Calculated properties

## Ta2C (space group Fd-3m, cubic)
DFT-r2SCAN results
computed Eg: 0.00 eV
experiment: Ta2C (hexagonal L'3 type, P63/mmc): band gap 0 eV (a metal, no gap)

## cristobalite-like GeSe2 (space group I-42d, tetragonal), (110) slab, 12.2 Å thick layer
HSE06@PBE results
computed Eg: 2.35 eV
experiment: bulk GeSe2 (P21/c): band gap 2.74 eV (at an unstated temperature)

## PbCdTe2 (space group R-3m)
DFT-HSE06 results
remark: doubtful: so small a gap may close between the k-points
computed Eg: 0.08 eV

## KAgSiO3 (space group C2/c, monoclinic), (001) slab, 5.0 Å thick layer
PBE0@PBE results
computed Eg: 4.83 eV

## PbSi5 (space group C2/m, monoclinic), (110) slab, 11.6 Å thick layer
DFT-HSE06 results
computed Eg: 0.00 eV

## antifluorite Li2O
PBEsol+D3 results
computed Eg: 4.80 eV
experiment: band gap 8.0 eV

## SnMoO5 (space group P21/m, monoclinic), sheet, 2L
HSE06@PBE results
computed Eg: 4.13 eV

## MgCdZn2O4 (space group I4/mmm)
PBE+D3 results
computed Eg: 0.00 eV

## W2MoS4Se2 (space group Cm, monoclinic)
GLLB-SC results
computed Eg: 1.53 eV

## MoRu (space group P-6m2)
BLYP results
computed Eg: 0.00 eV
experiment: Mo0.5Ru0.5 (alloy): band gap 0 eV (a metal, no gap)

## alpha-GaF3, (10-10) slab, 7.2 Å thick layer
HSE06@PBE results
computed Eg: 5.91 eV
experiment: bulk GaF3 (R-3c): band gap 9.8 eV

## Ga2Al2NP3 (space group Cm, monoclinic)
r²SCAN+D3(BJ) results
computed Eg: 1.39 eV

## HfTiO4 (space group I41/a, tetragonal)
DFT-HSE06 results
computed Eg: 4.81 eV
experiment: HfTiO4 (orthorhombic, Pbcn): optical gap 3.42 eV (film, annealed, indirect allowed transition, XPS Hf:Ti 0.38:0.62, optical absorption)

## LiInO2 (space group R-3m)
DFT-r2SCAN results
computed Eg: 3.04 eV
experiment: LiInO2 (tetragonal, I41/amd): band gap 4.0 eV (powder, UV-vis diffuse reflectance)

## NaRhO2 (space group R-3m)
DFT-PBEsol results
computed Eg: 1.21 eV
experiment: band gap 1.8 eV (298 K, UV-vis diffuse reflectance)

## zinc-blende GaN, (110) slab, 8.0 Å thick layer
PBE0@PBE results
computed Eg: 3.44 eV
experiment: bulk GaN (zincblende, F-43m): band gap 3.3 eV (low temperature)

## Pb5S3Te2 (space group R-3m, rhombohedral)
DFT-PBE results
computed Eg: 0.40 eV

## CoNiSi4 (space group P4/nmm)
DFT-PBE results
computed Eg: 0.00 eV

## monoclinic CoGe (space group C2/m, monoclinic)
RPBE results
computed Eg: 0.00 eV
experiment: CoGe (P213): band gap 0 eV (metallic, no gap)

## LaScO3 (space group P63/mmc, hexagonal), (10-10) slab, 6.5 Å thick layer
DFT-PBEsol results
computed Eg: 3.59 eV
experiment: bulk LaScO3 (Pnma): band gap 6.0 eV (onset of optical conductivity)

## NbO2 (space group C2/m, monoclinic), (100) slab, 12.2 Å thick layer
DFT-r2SCAN results
computed Eg: 0.00 eV
experiment: bulk NbO2 (I41/a): band gap 0.88 eV

## thortveitite-type In2Ge2O7 (space group C2/m), (110) surface, 15.9 Å film
BLYP results
computed Eg: 1.46 eV
experiment: bulk In2Ge2O7 (C2/m): band gap 4.43 eV

## Zn2AsBr (space group R3m, rhombohedral)
PBEsol+D3(BJ) results
computed Eg: 0.00 eV

## GaTe (space group R3m, rhombohedral)
rev-vdW-DF2 results
remark: doubtful: the gap is so narrow that the bands may be crossed or inverted
computed Eg: 0.13 eV
experiment: GaTe (layered, C2/m): band gap 1.66 eV (300 K)